When FeIn2S4 in I-4 (-1.5% biaxial strain in the (110) plane, other dimensions held) is calculated with r²SCAN, the net magnetization is 0.57 μB/atom.
We ran DFT-LDA on PtPd2Au in P4/mmm (biaxially strained by +1% in the (001) plane) and found that its electronic density of states near the Fermi level (within about 0.2 eV) is 1.433 states/eV per atom, its mean magnitude of the group velocity on the Fermi surface is 2.826 10⁵ m/s and its average in-plane stress (tensile positive) is 1.569 GPa.
We ran HSE06+D3 on AgNCO in Cmcm (P = 2 GPa) (remark: doubtful: it relaxed to a cell whose proportions differ from the given one's by over 8%) and found that its calculated energy gap is 3.26 eV. As measured, AgNCO (Cmcm) at ambient pressure has an optical gap of 4.0 eV (optical).
We ran r²SCAN on Hf3Ta2N5 in C2/m (+2.4% biaxial strain in the (001) plane) and found that its electronic density of states near the Fermi level (within about 0.2 eV) is 0.288 states/eV per atom, its energy relative to the unstrained structure is 21.60 meV atom⁻¹ and its average in-plane stress (tensile positive) is 12.47 GPa.
We ran r²SCAN+D3(BJ) on O in Pnnm and found that its effective mass of electrons is 2.27 m_e.
We ran HSE on YGaF6 in Fm-3m and found that its lattice parameter along the a axis is 8.126 angstrom, its ρ_calc is 3.375 g/cm^3 and its average nearest-neighbor distance ⟨d_NN⟩ is 1.929 angstrom.
When scheelite-type HfGeO4 is calculated with GGA-PBEsol, the effective mass of electrons is 0.73 m_e.
When FeBiO4 in I41/a is calculated with vdW-DF-cx, the net magnetization is 0.50 μB/atom.
We ran HSE on Ga2AlN2As in P3m1 and found that its electronic density of states near the Fermi level (within about 0.2 eV) is 0.093 states/eV per atom.
We ran rVV10 on PdSe in R-3m (cell parameters taken from PtSe) and found that its K_0 is 55 GPa.
When WRu4 in I4/m (on the lattice of WAl4) is calculated with HSE, the calculated energy gap is 0.00 eV.
We ran PET-OMat-S (machine-learned potential) on Co3Bi in I4/mmm and found that its K_0 is 133 GPa.